DFT results

Crystal	Symmetry	System	Functional	Result	experiment
PtCoO2	R-3m	-1.5% biaxial strain in the (10-10) plane	r2SCAN	calculated band gap E_g 0.00 eV	unstrained PtCoO2 (delafossite 3R, R-3m): band gap 0 eV (metallic, no gap)
tetragonal SrRhCoP2	I-4m2, No. 119	-	PBEsol	electronic density of states near the Fermi level (within about 0.2 eV) 0.745 states/eV per atom; G_VRH 46.32 GPa; VRH Young's modulus 119.5 GPa; elastic constant C11 189.0 GPa; elastic constant C12 67.96 GPa; elastic constant C13 68.19 GPa	-
orthorhombic SiSnGe2O8	Imm2, No. 44	-	PBEsol	speed of sound (shear waves, polycrystal) 4.529 km s⁻¹; Debye temperature from elastic constants 703.7 K	-
PdIn2SnBi	P3m1	-	optB88-vdW	lowest zone-center optical phonon frequency (negative if imaginary) 47.38 cm⁻¹	-
orthorhombic Pt2SeS	Fmmm, No. 69	-	HSE06	volume per atom 20.1 Å³/atom	-
rhombohedral LiAgF2	R-3m, No. 166	-	PBEsol	ΔE_f -1.95 eV per atom	-
rhombohedral LaCoCu2	R3m, No. 160	-	r2SCAN	density ρ 7.496 g/cm^3; mean distance to the closest neighbouring atom 2.452 Å; length of lattice vector a 4.196 Å; lattice constant c 14.16 Å; Co-site bond length averaged over the 10 nearest neighbours 2.709 Å	-
BeSiP2	Pna21	-	r2SCAN	lowest zone-center optical phonon frequency (negative if imaginary) 138.1 cm⁻¹	-
orthorhombic Li2SiS3	Cmc2_1, No. 36	-	HSE06	volume per atom 19.5 Å³/atom	-
monoclinic Hf2W	C2/m, No. 12	-	PBEsol	volume per atom 19.3 Å³/atom	-
cubic RuGe	Pm-3m, No. 221	-	PBEsol	volume per atom 13.5 Å³/atom	-
Ti2MoPd	P4/mmm	-	HISS	volume per atom 15.5 Å³/atom	-